First-principles data

| Compound | Symmetry | Case | Method | Remark | Result | expt. |
|---|---|---|---|---|---|---|
| Mg3Hg5S8 | R3m | at 3 GPa | mBJ | - | computed direct gap E_g,dir 1.418 eV | - |
| Ge4SeTe3 | Cm, #8 | biaxially strained by -2.4% in the (001) plane | HSE12 | - | computed direct gap E_g,dir 1.014 eV | - |
| 1T-hafnium(IV) selenide | - | - | GW (G0W0@HSE06) | - | computed direct gap E_g,dir 2.571 eV | smallest direct gap = 2.02 eV (1T, reflectivity) |
| potassium dititanate | C2/m, #12 | - | B3LYP | - | computed direct gap E_g,dir 5.243 eV; median of the energy distribution of optical transitions 9.520 eV | - |
| cubic perovskite cesium lead trichloride | - | - | DFT-LDA | doubtful: the result may owe much to the strain of another method's geometry | computed direct gap E_g,dir 1.883 eV | - |
| Li8SnGeO8 | Amm2, #38 | [010]–[001] shear strain: +4.5% | DD-RSH-CAM | - | computed direct gap E_g,dir 7.119 eV; median of the energy distribution of optical transitions 13.99 eV | - |
| Hf5Se9Te | P3m1, #156 | biaxially strained by +2% in the (0001) plane | HSE06+D3(BJ) | - | computed direct gap E_g,dir 1.071 eV | - |
| CuAg3Cd2Ge2S4Se4 | C2, #5 | - | HSE | - | computed direct gap E_g,dir 1.177 eV | - |
| α-cristobalite SiO2 | P41212 | +4.5% shear strain between [001] and [100] | sX-LDA | doubtful: the cell may not be fully relaxed | computed direct gap E_g,dir 7.040 eV; hole effective mass (harmonic mean over directions) 2.023 mₑ | unstrained SiO2 (P42/mnm): optical gap = 8.75 eV (single crystal, 290 K, optical absorption threshold) |
| Bi5SbS4Te5 | P3m1, #156 | - | HSE06+D3 | - | computed direct gap E_g,dir 0.594 eV | - |
| C12F8N4S2 | C2/m, #12 | under 1.5 GPa pressure | DFT-LDA | - | computed direct gap E_g,dir 0.372 eV | - |
| MgBi2O4 | C2/m | at 4.5 GPa | LAK | - | computed direct gap E_g,dir 2.828 eV | - |